First-principles data

Cs2TeO4 in P4122, No. 91, start: r²SCAN; G₀W₀@r²SCAN; least direct gap by G0W0 from r2SCAN: 4.87 eV; excess of the least direct gap over the band gap by G0W0 from r2SCAN: 0.03 eV
PbIBr in P21/m, No. 11; rev-vdW-DF2; density: 5.88 g/cm³; energy above competing phases: 17 meV/atom
C15 TaV2; GGA-PBEsol; phonon-limited resistivity at 300 K along the best direction: 80.26 μΩ cm; ratio of the highest to the lowest resistivity by direction: 1.00; phonon-limited resistivity at 77 K by Ziman's formula: 9.74 μΩ cm; rise of the phonon-limited resistivity with temperature at 300 K: 0.38 % per K; Drude lifetime of the electrons at 300 K: 5.0 fs; plasma energy in PBEsol: 3.49 eV
Sr3Ge2O4Te3 in R3m, No. 160; HSE; computed least direct gap: 2.31 eV; computed band gap with spin-orbit coupling: 2.25 eV
ordered BaAuGe0.5Si0.5 in P-6m2, No. 187; anisotropic Eliashberg theory in PBEsol; superconducting temperature by anisotropic Eliashberg theory: 5.3 K
K2NiAs2 in Cmcm; r²SCAN+rVV10; static permittivity: 12.3
LaBeSi in P-6m2, No. 187; r²SCAN; density: 4.77 g/cm³; states at Fermi level: 0.35 per eV per atom
Cu2MgSnS4 in I-4, No. 82; r²SCAN; energy of formation: -0.74 eV per atom
Ta2Nb3 in I4/mmm; r²SCAN, from the optical spectrum; plasma energy of the free electrons: 7.96 eV
Y3Ag4Si4 in Immm, No. 71; r²SCAN; density: 6.36 g/cm³; energy above competing phases: 4 meV/atom; cohesive energy: 4.40 eV/atom; states at Fermi level: 0.21 per eV per atom
CdGa2Ge2Te2Br2 in R-3m, No. 166; r²SCAN+D4; computed Kane energy of the transition across the least direct gap: 1.46 eV; computed height of the onset of absorption above the band gap: 0.23 eV
pyrochlore AlF3; r²SCAN; energy of formation: -3.85 eV per atom [lab value: AlF3 (hexagonal, R-3c): formation enthalpy = -1510.4 kJ/mol (298 K)]
Y3PS3 in Pm-3m, No. 221; r²SCAN; density: 3.83 g/cm³; energy above competing phases: 106 meV/atom; cohesive energy: 5.67 eV/atom
W3SiP2 in Amm2; r²SCAN; volume: 14.6 Å³ per atom
PrW4C4 in I4/m, No. 87; r²SCAN; volume: 13.0 Å³ per atom
Ir2BeGa in Fm-3m; GGA-PBE; spin polarisation of the current, negative for the minority spin: 0.0 %
beta-Pb3V2O8; r²SCAN+rVV10; volume: 15.1 Å³ per atom [lab value: Pb3V2O8 (R-3m): volume = 16.27 Å³/atom (diffraction)]
Ba2PbI6 in Immm, No. 71; HSE; computed least direct gap: 3.45 eV
RhTeI in C2/m, No. 12; r²SCAN+rVV10; density-of-states mass of the electrons: 1.09 mₑ; electron mass in the lightest direction: 0.32 mₑ; electron mass in the heaviest direction: 0.62 mₑ; electrons' distance to the next band at their edge: 0.50 eV; density-of-states mass of the holes: 3.30 mₑ; hole mass in the lightest direction: 1.15 mₑ
BaNi2Al9 in P6/mmm, No. 191; r²SCAN; energy of formation: -0.40 eV per atom
Li2AuSn2 in I41/amd, No. 141; phonons alone in PBEsol, at 300 K; mean free path of electrons at 300 K: 11.1 nm
PaPS in P21/c, No. 14; r²SCAN+rVV10; density: 6.83 g/cm³; energy above competing phases: 134 meV/atom; cohesive energy: 5.91 eV/atom
RuSb in Pnma; GGA-PBEsol; ratio of the highest to the lowest resistivity by direction: 3.45; phonon-limited resistivity at 300 K along the best direction: 33.53 μΩ cm; resistivity at 300 K of a square wire 8 nm wide: 39.8 μΩ cm; Drude lifetime of the electrons at 300 K: 6.3 fs; plasma energy in PBEsol: 3.66 eV; phonon-limited resistivity at 77 K by Ziman's formula: 10.94 μΩ cm
CaZn in Cmcm, No. 63; phonons alone in PBEsol, at 300 K; mean free path of electrons at 300 K: 6.9 nm